trigonal W₂Cr₂PN₃ (#156) by PET-OMat-S (machine-learned potential) -> second-order elastic constant C44 157.0 GPa, highest phonon frequency at q = 0 for the cell used in the calculation 532.5 cm-1, formation energy referenced to the P3m1 phases of WCrN₂ and WCrP₂ 102.5 meV per atom, Poisson's ratio νH in the Hill approximation 0.223, polycrystalline longitudinal elastic wave velocity vl 6.399 km/s, transverse sound velocity vt of the polycrystalline aggregate 3.821 km/s
SrCuO2 (Cmcm) by GGA-PBE -> N(E) within ~0.4 eV of EF 0.188 states/eV per atom
wurtzite zinc oxide, substitutional As impurity at the O site (As_O), 1/18 substitution by GGA-PBEsol -> total spin moment ms of the cell 1.014 Bohr magnetons, maximum site-projected spin moment 0.255 Bohr magnetons
Cu6Hg3As4S12 (R3), neutral As-on-S antisite (site 4 of 4), 25-atom cell by DFT-LDA (remark: doubtful) -> total spin moment ms of the cell 0.151 Bohr magnetons, maximum site-projected spin moment 0.039 Bohr magnetons
orthorhombic ordered Si₀.₅Sn₀.₅ (#51) by GGA-PBEsol -> E_f 0.15 eV/atom
tetragonal strontium hafnate(100) slab (#140), 11.6 Å thick film by GGA-PBE -> nearest-neighbor distance averaged over all atoms 2.134 Å, slab thickness between the outermost nuclei 10.63 Å, smallest interatomic separation 1.946 Å
cubic LaSc₃ (#221) by GGA-PBEsol -> E_f 0.09 eV/atom
TiSn₂Se₆, substitutional I impurity at the Se site (I_Se) (next to 3 Sn) in a sheet, 1/18 substitution by GGA-PBE (remark: doubtful) -> E_vac − EF 5.51 eV
cubic magnesium telluride (MgTe) (#216), neutral Li at an interstitial site (Liᵢ), 32-atom supercell, Mg-rich conditions by DFT-LDA -> energy of formation 0.54 eV
orthorhombic ordered W₀.₆Mo₀.₄(010) slab (#69), 6.7 Å thick film by GGA-PBE -> surface energy γ 3.19 J/m2
rutile tin dioxide(001) slab, 6.4 Å thick film by HSE06@PBE -> calculated direct gap Eg,dir 2.446 eV [lab value: bulk SnO2 (rutile, P42/mnm): band gap 3.8 eV (powder, UV-vis-NIR diffuse reflectance)]
trigonal MgCd₅S₆ (#157) by GGA-PBEsol -> static dielectric constant κ 8.9